| compound | symmetry | theory | atomic volume [Å^3/atom] | experimental value |
|---|---|---|---|---|
| tetragonal CdIn2GeAs4 | I-42m, No. 121 | r²SCAN+rVV10 | 26.5 | - |
| orthorhombic TiTe5 | Cmcm, No. 63 | r²SCAN+D4 | 32.3 | - |
| Ho2Ni12Ge7 | P-6 | DFT (r2SCAN) | 13.4 | - |
| rhombohedral Y3N2 | R-3m, No. 166 | r²SCAN+rVV10 | 18.3 | - |
| Ca3LaSi8 | P-4m2 | DFT (r2SCAN) | 20.9 | - |
| monoclinic Pa3Ru7P4 | C2/m, No. 12 | DFT (r2SCAN) | 15.8 | - |
| monoclinic Ag2ZnSiTeSe3 | Cm, No. 8 | DFT (r2SCAN) | 25.5 | - |
| monoclinic Li4NiSi2O7 | Cc, No. 9 | r²SCAN+U | 10.0 | - |
| orthorhombic SmV2O6(IO3) | Pbcm, No. 57 | DFT (r2SCAN) | 13.8 | volume = 13.73 Å³/atom (100 K, diffraction) |
| monoclinic KScW2O8 | C2/m, No. 12 | hybrid DFT (HSE06) | 12.3 | - |
| MgGa3 | Pm-3m | DFT (r2SCAN) | 17.8 | - |
| tetragonal Co2ZnSi | P4/mmm, No. 123 | DFT (PBEsol) | 10.8 | - |
| orthorhombic Y3TaO7 | C2221, No. 20 | r²SCAN+rVV10 | 13.2 | volume = 13.17 Å³/atom (diffraction) |
| tetragonal Zn4TeSe2S | I-42m, No. 121 | DFT (r2SCAN) | 23.2 | - |
| purple plague (AuAl2) | Fm-3m | DFT (r2SCAN) | 18.1 | volume = 18.00 Å³/atom (diffraction) |
| monoclinic CdSe2O5 | C2/c, No. 15 | DFT (r2SCAN) | 15.2 | volume = 14.89 Å³/atom (298 K, diffraction) |